MgGe2TiTe5 [No. 156], strained +2.25% in shear between [1-100] and [0001]; DFT-LDA; density of states within about 0.2 eV of the Fermi level 0.434 states/eV per atom; largest spin moment on one atom 0.008 μB; energy relative to the unstrained cell 0.472 meV/atom; shear stress 0.232 GPa
TiHfS2Se2 [P2/m]; PBE+D3(BJ) (remark: doubtful); density of states within about 0.2 eV of the Fermi level 0.149 states/eV per atom
TiSi3O8 [No. 160], strained +2.25% in shear between [0001] and [1-100]; GGA-PBE; hole mass (harmonic mean over directions) 1.454 m_e
HgZn5Se2Te4 [No. 156]; GGA-PBEsol; calculated band gap 0.00 eV
IrCoMo6 [No. 200], +1.5% biaxial strain parallel to (111), zero out-of-plane strain; GGA-PBE; density of states within about 0.2 eV of the Fermi level 1.256 states/eV per atom; spin polarisation near the Fermi level -11.65 %; largest spin moment on one atom 1.300 μB; energy relative to the unstrained cell 11.18 meV/atom; mean in-plane stress, positive in tension 7.999 GPa
Ga7NSb6 [No. 160]; r²SCAN; density 5.534 g/cm³; mean distance to the nearest neighbour 2.503 Å; lattice constant a 4.218 Å; lattice constant c 72.00 Å; mean distance from the N site to its 4 nearest neighbours 2.335 Å
Ni6CoMn [No. 123], -1.6% (001) biaxial strain; PET-OMat-S (machine-learned potential); volume 10.9 Å³ per atom
GaLuSb [No. 74]; MACE-MPA-0 (machine-learned potential) (remark: doubtful: it relaxed to a cell whose proportions differ from the given one's by over 8%); formation energy -0.37 eV per atom
Ir3PdGeSi [No. 51], at 12 GPa; PET-OMAD-S (machine-learned potential); volume 13.5 Å³ per atom
Bi3Pt2 [No. 194]; GGA-PBEsol; density of states within about 0.2 eV of the Fermi level 0.480 states/eV per atom
HfVO4 [I41md]; revPBE (remark: doubtful: it includes the strain energy of another functional's geometry); formation energy -2.70 eV per atom
Ti3SrBa2O9 [No. 65]; LAK (remark: doubtful); hole mass (harmonic mean over directions) 1.218 m_e
MgAg2SnS4 [I-4]; GGA-PBE; formation energy -0.56 eV per atom
SrTiO3 [P4mm]; GGA-PBE; calculated smallest direct gap 2.333 eV; vs lab value: SrTiO3 (perovskite, Pm-3m): smallest direct gap 3.75 eV (ellipsometry)
TiPtCuAl3 [Amm2]; r²SCAN; lattice constant a 3.905 Å; lattice constant b 3.708 Å; lattice constant c 11.99 Å; density 7.410 g/cm³; mean distance to the nearest neighbour 2.680 Å; shortest distance from Al to its first shell of neighbours 2.653 Å
AgZr2 [No. 139], at 4.5 GPa; GGA-PBEsol; lattice constant a 3.146 Å; lattice constant c 11.99 Å; density 8.121 g/cm³; mean distance to the nearest neighbour 2.955 Å; shortest distance from Zr to its first shell of neighbours 2.955 Å; longest distance from Zr to its first shell of neighbours 3.146 Å; vs lab value: AgZr2 (MoSi2 type, I4/mmm) at ambient pressure: a = 3.246, c = 12.004 Å